Simulation summary

Compound & Space group & Case & Theory & Remark & Result & measured \\
\hline
RaIn2P2 & P63/mmc & neutral P(i) center, periodic cell with 30 atoms & SCAN0 & - & net spin magnetisation per cell 1 μB; highest spin magnetic moment among all atomic sites 0.257 μB & - \\
LiNi2IO6 & R3 & neutral V(Ni) center (site 1 of 2), 40-site supercell, all Δμ = 0 relative to the elemental phases & HSE06 & doubtful: it includes the strain energy of another functional's geometry & formation enthalpy 6.92 eV & - \\
BaRuCoO5 & C2/c & (110) slab, 10.4-Å-thick slab & r²SCAN & doubtful & CBM depth below vacuum 3.78 eV & - \\
NaInGe2O6 pyroxene & - & neutral V(O) center (2-fold site), 40-site supercell, all Δμ = 0 relative to the elemental phases & LDA & doubtful: it includes the strain energy of another functional's geometry & formation enthalpy 4.14 eV & - \\
Nb3B4 & C2/m & Ti substituting for Nb (7-fold site), 1 in 15 & SevenNet-0 (machine-learned potential) & - & substitutional energy -0.52 eV & - \\
Ga2Al6N4Sb3As & Cm & - & PET-OMat-S (machine-learned potential) & - & formation energy per atom -0.36 eV/atom & - \\
Ti3C2O & C2/m & (010) surface, 9.1 Å film & LDA & - & N(E) within ~0.2 eV of E_F 0.505 states/eV per atom & - \\
CaMg2S3 & Immm & neutral Mg vacancy, 30-atom cell & r²SCAN & doubtful: the moment doesn't fit the electron count, so bands are partly filled on this k-mesh & net spin magnetisation per cell 1.482 μB; highest spin magnetic moment among all atomic sites 0.229 μB & - \\
α′-Ag3In & - & - & optB88-vdW & - & N(E) within ~0.4 eV of E_F 0.295 states/eV per atom & - \\
La2Pt6Zn & P-3m1 & - & PBEsol & - & N(E) within ~0.4 eV of E_F 0.394 states/eV per atom & - \\
Ba2Ga4PSe7 & C222 & two dopants in close proximity & MACE-MPA-0 (machine-learned potential) & - & pairwise interaction energy ΔE_int (positive = repulsive) 0.111 eV & - \\
NiO (nickel oxide) & R-3m & Hf(Ni) center, 1 out of 14 & HSE06 & doubtful: the moment doesn't fit the electron count, so bands are partly filled on this k-mesh & computed largest spacing between adjacent energy levels near the Fermi level 4.038 eV; computed electronic gap between occupied and empty levels 0.000 eV; net spin magnetisation per cell 1.5 μB; highest spin magnetic moment among all atomic sites 1.651 μB & undoped NiO (R-3m): band gap = 4.0 eV (powder, O K-edge x-ray emission and absorption) \\
RbGeVCl6 & P312 & neutral Ge(i) center, 27-site supercell, all Δμ = 0 relative to the elemental phases & PET-OMat-S (machine-learned potential) & - & formation enthalpy 1.30 eV & - \\
Sc2InN3 & Pmmn & (010) slab, 9.1-Å-thick slab & PBEsol & - & CBM depth below vacuum 2.96 eV & - \\
Hf4C3 & R-3m & (11-20) slab, 6.5-Å-thick slab & PBEsol & - & surface formation energy 3.21 J/m2 & - \\
WRu3 & I4/mmm & (100) slab, 7.6-Å-thick slab & r2SCAN+SOC & - & surface formation energy 3.27 J/m2 & - \\